Calculated properties

Formula & Symmetry & Case & Theory & Remark & Result & experiment \\
\hline
(101)-oriented CeTe$_{2}$I$_{2}$ surface & C2/m, monoclinic & - & r2SCAN+rVV10 & perhaps lowered by a distortion & surface energy 0.23 J m⁻² & - \\
yttrium thorium nitride Y$_{7}$ThN$_{8}$ & Fm-3m, cubic & - & DFT-r2SCAN & - & cell volume per atom 15.0 Å3/atom & - \\
Sr$_{3}$Sb$_{2}$O$_{6}$ & R-3, rhombohedral & Ag$_\text{Sr}$ defect & r2SCAN, against HSE06's band edges & - & donor transition level below the conduction band minimum 2.67 eV; Ag acceptor level above the valence band maximum 1.37 eV; deepest defect level measured from the nearest band edge 1.37 eV & - \\
titanium silicide Ti$_{11}$Si$_{5}$ & Amm2, orthorhombic & - & DFT-r2SCAN & - & calculated band gap 0.00 eV & - \\
Ba2(SO4)2·H2O & P31 & carriers: electrons & DFT-HSE06 & - & HSE06 conduction-band effective mass in the light-mass direction 0.59 m_0; HSE06 conduction-band effective mass in the heavy-mass direction 0.59 m_0; assured DOS mass m$_{d}$* for electrons from HSE06 0.57 m_0; electron complexity factor (HSE06) 1; assured n-type complexity factor calculated with the HSE06 hybrid functional 1; min[E$_{CB2}$(k) − E$_{CB1}$(k)] for k near the CBM (HSE06) 0.50 eV & - \\
KGeTaO5 & P21/c & - & DFT-r2SCAN & - & cell volume per atom 15.4 Å3/atom & KGeTaO5 (Pna21): volume = 15.31 Å³/atom (diffraction) \\
bismuth magnesium zirconium oxide BiMg$_{16}$Zr$_{7}$O$_{32}$ & P2/m, monoclinic & - & DFT-HSE06 & - & calculated band gap 1.50 eV & - \\
Fe2TaN3 & Cmc21 & - & DFT-r2SCAN & - & cell volume per atom 11.8 Å3/atom & - \\
nickel copper zinc antimonide NiCu$_{2}$ZnSb$_{2}$ & I2$_{1}$2$_{1}$2$_{1}$, orthorhombic & - & r2SCAN+rVV10 & - & modulus of elasticity in shear 33 GPa; Young's modulus 91 GPa & - \\
Ca$_{23}$HgSb$_{8}$B$_{8}$O$_{24}$ & P3, trigonal & - & r2SCANh & - & calculated band gap 1.26 eV & - \\
potassium copper phosphide K$_{2}$CuP & Cmcm, orthorhombic & (100) surface plane & r2SCAN+rVV10 & - & VBM depth below vacuum (semi-local functional) 1.56 eV; electron affinity (semilocal DFT) 0.26 eV & - \\
calcium magnesium bismuth iodide CaMgBiI & P-3m1, trigonal & V$_\text{I}^{0}$ defect & r2SCAN+rVV10 & - & vacancy-induced Δμ$_{tot}$ 1 Bohr magnetons & - \\
VK$_{2}$SeO$_{5}$F & P2$_{1}$/c, monoclinic & - & DFT-r2SCAN & - & total magnetic moment per atom 0.00 Bohr magnetons per atom & - \\
TiAgO$_{2}$F & Ima2, orthorhombic & - & a fit to the RPA's screening (on r2SCAN's bands) & - & inverse screening length 1.45 Å⁻¹ & - \\
cesium manganese iridium arsenide CsMn$_{6}$Ir$_{4}$As$_{2}$ & I4/mmm, tetragonal & - & DFT-r2SCAN & - & bulk modulus B 74 GPa & - \\
elpasolite CrKCs$_{2}$F$_{6}$ & - & - & r2SCAN+U & - & modulus of elasticity in shear 21 GPa; Young's modulus 53 GPa & - \\
Mo$_{2}$Ga$_{3}$ intermetallic & P4/mbm, tetragonal & (221) surface plane & DFT-r2SCAN & perhaps lowered by a distortion & surface energy 1.08 J m⁻² & - \\
Ca$_{7}$Pt$_{3}$ intermetallic & P6$_{3}$mc, hexagonal & - & DFT (LDA) & - & bulk modulus B 42 GPa & - \\
LaSr$_{12}$Ba$_{4}$SbS$_{16}$ & P-1, triclinic & - & r2SCAN+rVV10 & - & bulk modulus B 51 GPa & - \\
barium iron sulfide Ba$_{2}$FeS$_{4}$ & P-1, triclinic & V$_\text{S}^{0}$ defect, under sulfur-rich conditions & r2SCAN+rVV10 & - & formation energy 1.07 eV & - \\
Ba$_{3}$SrCaO$_{9}$ & P4/nmm, tetragonal & - & DFT-r2SCAN & - & E$_{form}$ -2.20 eV atom⁻¹ & - \\
rubidium tantalum tungsten selenide RbTaW$_{2}$Se$_{6}$ & P6$_{3}$/mcm, hexagonal & - & r2SCAN+rVV10 & - & E$_{form}$ -0.87 eV atom⁻¹ & - \\
Ba3Ir2O7 & I4/mmm & - & DFT-r2SCAN & - & bulk modulus B 140 GPa & - \\
In2Se3 & R3m & interstitial H & r2SCAN+rVV10, against HSE06's band edges & - & formation energy of interstitial H⁺ with the Fermi level at the valence band maximum 0.01 eV & - \\
calcium bismuth iodide Ca$_{3}$BiI$_{3}$ & P2$_{1}$/m, monoclinic & - & r2SCAN+rVV10 & - & modulus of elasticity in shear 13 GPa; Young's modulus 33 GPa & - \\
ReIrAl3 & I41/amd & - & revTPSS & - & cell volume per atom 13.8 Å3/atom & - \\
GeS$_{2}$ & P3$_{2}$21, trigonal & - & r2SCAN+rVV10 & - & calculated E$_{g}$ (direct) 2.65 eV & - \\
(-112)-oriented Sn$_{7}$InMoMg$_{7}$Sb$_{16}$ surface & P1, triclinic & - & r2SCAN+rVV10 & - & surface energy 0.61 J m⁻² & - \\
strontium molybdenum oxide SrMo$_{2}$O$_{7}$ & R-3m, rhombohedral & - & DFT-HSE06 & - & calculated band gap 5.39 eV & - \\
(110)-oriented GdSb$_{8}$B$_{7}$F$_{64}$ surface & Pm, monoclinic & - & r2SCAN+rVV10 & - & surface energy 0.13 J m⁻² & - \\
strontium silver technetium oxide Sr$_{2}$AgTcO$_{6}$ & P2$_{1}$/c, monoclinic & - & DFT-r2SCAN & - & ε$_{∞}$ (r2SCAN) 8.87 & - \\
Zr$_{9}$C$_{4}$O$_{2}$ & P-3c1, trigonal & - & DFT-r2SCAN & - & E$_{form}$ -1.28 eV atom⁻¹ & - \\